Within DFT-r2SCAN, NW2 in P63/mmc (+0.8% biaxial strain parallel to (0001)) is found to have a cell length a of 2.875 Å, a lattice parameter c of 10.27 Å, a mass per unit volume of 17.24 g/cm^3, an average nearest-neighbor distance ⟨d_NN⟩ of 2.186 Å, a shortest N–neighbor distance in the first coordination shell of 2.186 Å and a maximum first-shell N–neighbour separation r_max of 2.186 Å. Measurements on unstrained NW2 (cubic, Fm-3m) find a density of 17.7 g/cm³.

AuZn in I41/amd was studied in DFT-r2SCAN, where its cell length a equals 3.814 Å, its lattice parameter c equals 8.605 Å, its mass per unit volume equals 13.92 g/cm^3 and its average nearest-neighbor distance ⟨d_NN⟩ equals 2.697 Å.

Cd4HgSeTe4 in I-4 was studied in DFT-HSE06, where its cell length a equals 10.24 Å, its lattice parameter c equals 6.480 Å, its mass per unit volume equals 6.058 g/cm^3, its average nearest-neighbor distance ⟨d_NN⟩ equals 2.757 Å, its shortest Se–neighbor distance in the first coordination shell equals 2.680 Å and its maximum first-shell Se–neighbour separation r_max equals 2.680 Å.

PdPtAgGa in I4/mmm (-2% biaxial strain in the (001) plane) was studied in DFT-r2SCAN, where its cell length a equals 4.043 Å, its lattice parameter c equals 14.79 Å, its mass per unit volume equals 13.16 g/cm^3, its average nearest-neighbor distance ⟨d_NN⟩ equals 2.655 Å, its shortest Pd–neighbor distance in the first coordination shell equals 2.619 Å and its maximum first-shell Pd–neighbour separation r_max equals 3.253 Å.

Within DFT-r2SCAN, cristobalite-type NOP in I212121 (+1% biaxial strain parallel to (010)) is found to have a cell length a of 4.485 Å, a lattice constant b of 4.769 Å, a lattice parameter c of 7.085 Å, a mass per unit volume of 2.673 g/cm^3, an average nearest-neighbor distance ⟨d_NN⟩ of 1.571 Å and a shortest O–neighbor distance in the first coordination shell of 1.595 Å.

CY2 electride in R-3m was studied in DFT-r2SCAN, where its cell length a equals 3.617 Å, its lattice parameter c equals 18.40 Å, its mass per unit volume equals 4.536 g/cm^3, its average nearest-neighbor distance ⟨d_NN⟩ equals 2.486 Å and its minimum nearest-neighbour distance for Y equals 2.486 Å. In experiments on it, a = 3.625, c = 17.964 Å (diffraction).

CdSnTe4Zn2 in I-4 was studied in DFT-r2SCAN, where its cell length a equals 6.583 Å, its lattice parameter c equals 12.58 Å, its mass per unit volume equals 5.316 g/cm^3 and its average nearest-neighbor distance ⟨d_NN⟩ equals 2.735 Å.

Mg2SSe2Zn in Imm2 was studied in DFT-r2SCAN, where its cell length a equals 4.051 Å, its lattice constant b equals 12.29 Å, its lattice parameter c equals 5.751 Å, its mass per unit volume equals 3.527 g/cm^3, its average nearest-neighbor distance ⟨d_NN⟩ equals 2.434 Å and its mean bond length at the Mg site for 4-fold coordination equals 2.531 Å.

Within r2SCAN+D3(BJ), ordered HfS0.5SeTe0.5 in P3m1 (+0.75% [11-20] uniaxial strain) is found to have a cell length a of 3.772 Å, a lattice parameter c of 12.57 Å, a mass per unit volume of 7.200 g/cm^3, an average nearest-neighbor distance ⟨d_NN⟩ of 2.659 Å, a shortest Se–neighbor distance in the first coordination shell of 2.645 Å and a maximum first-shell Se–neighbour separation r_max of 2.691 Å.

C2SbSnZr4 in P-6m2 was studied in DFT-PBEsol, where its cell length a equals 3.372 Å, its lattice parameter c equals 14.25 Å, its mass per unit volume equals 7.448 g/cm^3 and its average nearest-neighbor distance ⟨d_NN⟩ equals 2.486 Å.

Al3CoPt2 in P4/mmm (+0.75% [110] uniaxial strain) was studied in DFT-r2SCAN, where its cell length a equals 2.843 Å, its lattice parameter c equals 9.921 Å, its mass per unit volume equals 10.98 g/cm^3, its average nearest-neighbor distance ⟨d_NN⟩ equals 2.564 Å, its shortest Co–neighbor distance in the first coordination shell equals 2.460 Å and its maximum first-shell Co–neighbour separation r_max equals 2.471 Å.

Within DFT-r2SCAN, insoluble anhydrite (CaO4S) is found to have a cell length a of 7.006 Å, a lattice constant b of 6.204 Å, a lattice parameter c of 7.011 Å, a mass per unit volume of 2.967 g/cm^3, an average nearest-neighbor distance ⟨d_NN⟩ of 1.624 Å and a shortest S–neighbor distance in the first coordination shell of 1.479 Å. In the lab, CaO4S (Cmcm) shows a = 6.998, b = 6.245, c = 7.006 Å (diffraction, on the paper's own axes) and a density of 2.93 g/cm³ (anhydrite, given as specific gravity).